Computed values

Calculations on half-Heusler TiRhBi with LDA yield a ν (Hill average) of 0.360, a longitudinal sound speed in the polycrystalline material of 4.526 km s⁻¹, a v_t (polycrystal) of 2.115 km s⁻¹ and a Θ_D (elastic) of 264.1 K.
Calculations on 6H-SiC [No. 186] (-1% (10-10) biaxial strain) with r²SCAN yield a volume of 10.2 Å³ per atom. Experimentally, unstrained SiC (6-layer polytype, P63mc) has a volume of 10.36 Å³/atom (diffraction).
With r²SCAN, we obtain for La6InAgZn4 [No. 139] (-1.2% [001] uniaxial strain) (remark: without LO-TO splitting) a maximum zone-center phonon frequency (no LO-TO splitting) of 132 cm⁻¹.
Calculations on Be5Ti [No. 191] with HSE06 yield a volume of 9.3 Å³ per atom.
With MACE-MPA-0 (machine-learned potential), we obtain for V2TiMoSi4 [No. 6] a bulk elastic modulus of 146 GPa.
Calculations on Ba3CdN2O [No. 123] with SevenNet-0 (machine-learned potential) yield a bulk elastic modulus of 50 GPa.
Calculations on L12 Au3Ni [No. 221] with optB86b-vdW yield a minimum optical phonon frequency ω_min at the Γ point (imaginary modes negative) of 87.32 cm⁻¹.
With MS2, we obtain for CuAu-ordered CuAlSe2 [No. 115] (remark: doubtful: it includes the strain energy of another functional's geometry) a formation enthalpy of -0.56 eV per atom.
Calculations on CsCl-type FeSi with optB88-vdW yield a mean Fermi velocity ⟨v_F⟩ of 1.664 10⁵ m/s.
With PET-OMat-S (machine-learned potential), we obtain for La3LuCo4Si4 [No. 107] a G_Hill of 49.04 GPa, a Hill Young's modulus E_H of 114.0 GPa, a highest phonon frequency at q = 0 for the cell used in the calculation of 380.2 cm⁻¹, a ν (Hill average) of 0.162, a longitudinal sound speed in the polycrystalline material of 4.351 km s⁻¹ and a v_t (polycrystal) of 2.763 km s⁻¹.
Calculations on BaMgAg2Te2F2 [No. 99] with r²SCAN yield a minimum optical phonon frequency ω_min at the Γ point (imaginary modes negative) of -181.7 cm⁻¹.
With r2SCAN+SOC, we obtain for WN2 [No. 187] (+1.2% (10-10) biaxial strain) a volume of 9.7 Å³ per atom. Experimentally, unstrained WN2 (R-3m) has a volume of 13.18 Å³/atom (diffraction).
With PBEsol+D3(BJ), we obtain for Sr2IrH5 [No. 107] (+3.6% [001] uniaxial strain, lateral dimensions fixed) (remark: without LO-TO splitting) a maximum zone-center phonon frequency (no LO-TO splitting) of 1956 cm⁻¹.
Calculations on TiNbMoAl [No. 99] with HSE06 yield a volume of 16.3 Å³ per atom.
With PBEsol, we obtain for CsHS [P21/m] (+1% biaxial strain in the (010) plane) a calculated E_g^dir of 3.082 eV.
Calculations on Ga2AlAs3 [No. 156] (under biaxial strain of +3.6% in the (0001) plane, other dimensions fixed) with PBEsol yield an E_strain of 29.65 meV/atom and an average in-plane normal stress (+ tensile, − compressive) of 5.344 GPa.